First-principles data

Compound  Symmetry  Case  experimental value  Functional  Result
ZnIn2Se4  I-4  -  -  Boltzmann equation in r2SCAN  relative coherence contribution to the lattice thermal conductivity at 300 K (BTE, r2SCAN) 1.20 %; anisotropy factor κ$_{lat}$(max)/κ$_{lat}$(min) at T = 300 K from the BTE with the r2SCAN meta-GGA 1.18; κ$_{lat}$ along the lowest-conductivity axis (T = 300 K, BTE, r²SCAN) 4.79 W/(m K); mean phonon Γ/ω at 300 K (r2SCAN BTE) 0.87 %; isotropic average of the lattice thermal conductivity tensor at 300 K (Boltzmann transport, r2SCAN meta-GGA) 5.07 W/(m K); mean phonon thermal conductivity κ$_{ph}$ at 300 K and 20 nm grain size calculated with the r2SCAN functional 1.42 W/(m K)
ZnTe  F-43m  temperature: 300  thermal conductivity 18 W/(m K) (300 K)  Boltzmann equation in the hybrid HSE06  κ$_l$,avg (HSE06, T = 300 K) 17.32 W/(m K); lowest principal lattice thermal conductivity (LTC) at 300 K from an HSE06 phonon BTE calculation 17.32 W/(m K); max/min LTC anisotropy at 300 K (DFT-HSE06 + BTE) 1.00; mean ratio of phonon linewidth to phonon frequency at 300 K from the Boltzmann equation with HSE06 force constants 0.99 %; κ$_C$/(κ$_P$ + κ$_C$) at 300 K (phonon BTE, HSE06) 0.68 %
SrIrAs  #198  -  -  r2SCAN+rVV10  magnetization M 0.0 μB per atom
Ga$_2$AlN$_3$  #44  -  -  DFT-HSE06  formation energy from the elements -0.9 eV atom⁻¹
Ni4(PO4)3  I-42d  temperature: 300, grain: 20  -  Boltzmann equation in PET-OMat, on a structure that the potential relaxed and DFT didn't  average fractional linewidth Γ/ω at T = 300 K from the phonon BTE with an ML potential 1.85 %; ratio of coherences' conductivity κ$_C$ to total lattice thermal conductivity at 300 K (Boltzmann equation, machine-learned force field) 12.66 %; four-phonon scattering fraction for heat-carrying phonons at 300 K (BTE, MLIP) 3.3 %; phonon mean free path at 50% cumulative lattice thermal conductivity at 300 K (BTE, machine-learning potential) 24.7 nm
Ta$_2$Te  #129  -  -  r2SCAN+rVV10  calculated bandgap 0.0 eV
K$_2$Mn$_3$S$_4$  #13  -  -  DFT-r2SCAN  magnetization M 0.0 μB per atom
Bi24V2O41  P222  -  -  DFT-r2SCAN  hydrostatic charge constant (d$_h$) 0.0 pC/N; highest piezoelectric charge constant in shear 51.4 pC/N; maximum thickness-shear electromechanical coupling coefficient k² 3.7 %
Ba2Mg3H10  C2/m  -  -  an independent-particle absorption spectrum (r2SCAN, shifted to HSE06's gap)  calculated blueshift of the optical absorption onset from the electronic band gap 0.47 eV; 589 nm birefringence 0.018; 589 nm refractive index 2.03
MnFe$_2$Co$_3$  #123  -  -  DFT-r2SCAN  formation energy from the elements -0.2 eV atom⁻¹
Ti$_8$C$_3$N$_4$  #12  -  -  DFT-r2SCAN  r2SCAN λ⟨ω²⟩ with spin-orbit correction where applied 722 meV²; ω$_{log}$ (r2SCAN, with any SOC correction) 40.9 meV
Ga1 Mg1 O4 V1  P4_122  -  -  Boltzmann equation in the hybrid HSE06  κ$_C$/(κ$_P$ + κ$_C$) at 300 K (phonon BTE, HSE06) 2.02 %; mean ratio of phonon linewidth to phonon frequency at 300 K from the Boltzmann equation with HSE06 force constants 0.85 %